Computed values

Formula; Space group; System; Method; Theoretical band gap [eV]; experiment
BiSbSe3; -; 2D sheet; MS2; 0.8; -
ordered MoSe1.5Te0.5; Pmm2, No. 25; (010) biaxial strain, ε = -2.25%; HSE06@PBE; 0.9; MoSe1.5Te0.5 (alloy, P63/mmc): optical gap = 1.42 eV (1 layer, photoluminescence peak)